Task: estimate the HISS+SOC result for Al5In2Sb7 in I-4m2.
Answer: theoretical Eg^dir 1.545 eV

Task: estimate the HSE06 result for CdZn3GeO6 in R3m.
Answer: theoretical Eg^dir 1.425 eV and hole eff. mass (directional harmonic avg.) 0.856 m0

Q: What does r2SCAN+D3(BJ) give for CdBeSe2 in P-4m2 (+1% biaxial strain parallel to (001))?
A: The theoretical Eg^dir is 2.090 eV.

Q: What does HSE06 give for ordered Cd0.8Hg0.2Te in I-4m2?
A: The theoretical Eg^dir is 1.123 eV.
In the lab, Cd0.8Hg0.2Te (alloy, F-43m) shows a band gap of 1.05 eV (300 K, optical transmission).